Q: What does DFT (r2SCAN) give for Ga2AgNi2 in P-3m1, #164 (remark: without LO-TO splitting)?
A: The highest zone-center phonon is 266 cm-1.

Task: estimate the hybrid DFT (HSE06) result for HfSnGe2 in P3m1, #156.
Answer: calculated smallest direct gap 0.848 eV

Q: What does DFT (LDA) give for Ag2BeSiSe4 in I-4, #82?
A: The volume is 21.2 Å³/atom.

Task: estimate the DFT (PBEsol) result for Ga2LaSr in Amm2, #38.
Answer: bulk modulus 40 GPa

Q: What does rVV10 give for CsPN2 in Fd-3m, #227 (remark: without LO-TO splitting)?
A: The highest zone-center phonon is 1113 cm-1.

Q: What does DFT (PBEsol) give for Zn2NaCsSb2 in P-3m1, #164?
A: The elastic constant C13 is 11.31 GPa, the elastic constant C33 is 23.07 GPa, the elastic constant C44 is 13.66 GPa, the Poisson's ratio (Hill average) is 0.212, the longitudinal speed of sound in a polycrystal is 3.255 km/s and the transverse speed of sound in a polycrystal is 1.967 km/s.

Task: estimate the DFT (r2SCAN) result for Ga2Sc6N in Fm-3m, #225.
Answer: volume 18.9 Å³/atom

Task: estimate the DFT (r2SCAN) result for SiO2 in P21.
Answer: volume 14.9 Å³/atom
Measurements on SiO2 (P3221) find a volume of 12.58 Å³/atom (298 K, diffraction).

Task: estimate the SevenNet-l3i5 (machine-learned potential) result for AlPd2La in P63/mmc, #194.
Answer: elastic constant C44 22.11 GPa, Poisson's ratio (Hill average) 0.388, longitudinal speed of sound in a polycrystal 3.994 km/s, transverse speed of sound in a polycrystal 1.708 km/s and elastic Debye temperature 208.5 K

Q: What does r2SCAN+rVV10 give for CuRu2Ta in I-4m2, #119?
A: The volume is 13.9 Å³/atom.

Task: estimate the hybrid DFT (HSE06) result for Al2RhTi in P-6m2, #187 (remark: doubtful: it includes the strain energy of another functional's geometry).
Answer: formation energy -0.63 eV/atom

Q: What does hybrid DFT (HSE06) give for ZnBeSe2 in Pmc21, #26?
A: The volume is 19.9 Å³/atom.

Q: What does DFT (r2SCAN) give for D019 InTi3?
A: The lattice constant a is 5.900 Å, the lattice constant c is 4.771 Å, the density is 5.967 g/cm³ and the mean distance to the nearest neighbour is 2.928 Å.
When it is measured, a = 5.89 Å (D0_19 (Ni3Sn type), 298 K, X-ray diffraction).

Task: estimate the r2SCAN+D3(BJ) result for Si3GeTe4I4 in P1, #1 (-2.25% biaxial strain in the (010) plane, other dimensions held) (remark: without LO-TO splitting).
Answer: highest zone-center phonon 490 cm-1

Q: What does DFT (r2SCAN) give for rock-salt TaC in Fm-3m (+3% uniaxial strain along [110]) (remark: doubtful)?
A: The electron-phonon coupling constant λ is 1.097 and the electrons' mean free path at 300 K is 3.217 nm.
Measurements on unstrained TaC (Fm-3m) find an electron–phonon coupling constant of 0.62.

Task: estimate the PET-OMat-S (machine-learned potential) result for AuLa2 in P-3m1, #164.
Answer: lowest optical phonon at the zone centre (negative if imaginary) 59.13 cm⁻¹